DFT results

CdTiO2S in P4/mmm by RPBE -> formation energy from the elements -1.7 eV per atom
ordered In0.75Ga0.25As0.5Sb0.5 in P-4m2 by PET-OMAD-S (machine-learned potential) -> C44 31.57 GPa
InBAl2N4 in Cm by PET-OMAD-S (machine-learned potential) -> formation energy from the elements -0.8 eV per atom
antifluorite potassium hexabromoplatinate(IV), ε_biax = +1.5% in the (001) plane by GGA-PBEsol -> strain energy Es 1.034 meV atom⁻¹, avg. in-plane stress (+ = tension) 0.331 GPa
LuInO3 in C2/m by SevenNet-0 (machine-learned potential) -> formation energy from the elements -2.6 eV per atom
InGaMgO4 in R3m, strained +1.2% in shear between [1-100] and [0001] by LDA -> strain energy Es 0.360 meV atom⁻¹, shearing stress 0.850 GPa
Sr2CuBiO6 in Fm-3m by GGA-PBE (remark: doubtful: it includes the strain energy of another functional's geometry) -> formation energy from the elements -1.5 eV per atom
ordered AlTe0.375Se0.375S0.25 in Pm by PBE+D3(BJ) -> hole conductivity effective mass (directional harmonic mean) 0.436 m_e
TaCu in C2/m, -1.5% uniaxial strain along [100] by GGA-PBEsol -> cell volume per atom 15 Å³/atom
ordered W0.5Mo0.5N in P3m1, P = 6 GPa by PET-MAD-S 1.6 (machine-learned potential) -> cell volume per atom 10 Å³/atom
W3Mo5N8 in P-3m1, at 12 GPa by GGA-PBEsol -> cell volume per atom 10 Å³/atom
SbB7N8 in Amm2 by rev-vdW-DF2 -> mass density 3.182 g/cm³, average nearest-neighbor distance 1.488 Å, unit-cell parameter a 2.583 Å, c lattice constant 9.543 Å, average distance from the Sb site to its 3 nearest neighbors 2.005 Å
rhombohedral tungsten disulfide, ε_biax = -2.4% in the (0001) plane by PET-OMAD-S+D3(BJ) (machine-learned potential) -> strain energy Es 20.75 meV atom⁻¹, avg. in-plane stress (+ = tension) -8.775 GPa
TiPtSe4 in P2/m, P = 4 GPa by r²SCAN+D3(BJ) -> cell volume per atom 20 Å³/atom
ordered AlSe0.5S0.5 in P-3m1 by LDA -> calculated minimum direct band gap 2.257 eV
VMoC2 in P4/mmm, ε_biax = +2.25% in the (110) plane by GGA-PBE -> unit-cell parameter a 3.046 Å, c lattice constant 4.363 Å, mass density 7.015 g/cm³, average nearest-neighbor distance 2.119 Å, shortest C–neighbor distance in the first coordination shell 2.119 Å, first-shell C bond distance (max.) 2.188 Å
zincblende Si0.5Sn0.5 by revPBE+SOC -> cell volume per atom 29 Å³/atom
Ti2CrN3 in P-3m1 by LDA (VWN) -> DOS within ~0.2 eV of EF 0.525 states/eV per atom, electron spin polarization in an energy window around EF 19.45 %, maximum local spin moment 1.782 μ_B
AuCrS2 in P-3m1 by GGA-PBE (remark: doubtful) -> c lattice constant 6.144 Å
InSbTe3, sheet by GGA-PBEsol (remark: doubtful) -> E_vac − E_CBM 5.0 eV
MoCo2B4 in Immm, -1% [001] uniaxial strain by GGA-PBE -> cell volume per atom 8 Å³/atom [observed: unstrained MoCo2B4 (Immm): volume = 8.34 Å³/atom (diffraction)]
trigonal selenium in P3221, ε_biax = +1% in the (0001) plane by PBE+D3(BJ) -> cell volume per atom 25 Å³/atom [observed: unstrained Se (P3121): volume = 26.10 Å³/atom (diffraction)]
Ga5AlP6 in Cm, ε_biax = +1% in the (001) plane by PET-OMAD-S+D3(BJ) (machine-learned potential) -> strain energy Es 2.222 meV atom⁻¹, avg. in-plane stress (+ = tension) 1.789 GPa
Mg3CdZn2O6 in P3m1 by GGA-PBE -> unit-cell parameter a 3.343 Å, c lattice constant 16.12 Å, mass density 4.386 g/cm³, average nearest-neighbor distance 2.010 Å, shortest Cd–neighbor distance in the first coordination shell 2.167 Å, first-shell Cd bond distance (max.) 2.259 Å